Q: What does PBE give for Sc2H3P3O9 (P63/m)?
A: The volume is 14.5 Å³/atom.
When Sc2H3P3O9 (P63/m) is measured, the volume is 13.52 Å³/atom (293 K, diffraction).

Q: What does PBEsol give for HfTi3Si2Ge2 (No. 6)?
A: The volume is 15.6 Å³/atom.

Q: What does LDA give for wurtzite aluminum phosphide (No. 186) (uniaxially strained by +3% along [11-20])?
A: The volume is 20.3 Å³/atom.

Q: What does r2SCAN give for AgIn (No. 187) (uniaxially strained by +1.5% along [11-20])?
A: The volume is 20.7 Å³/atom.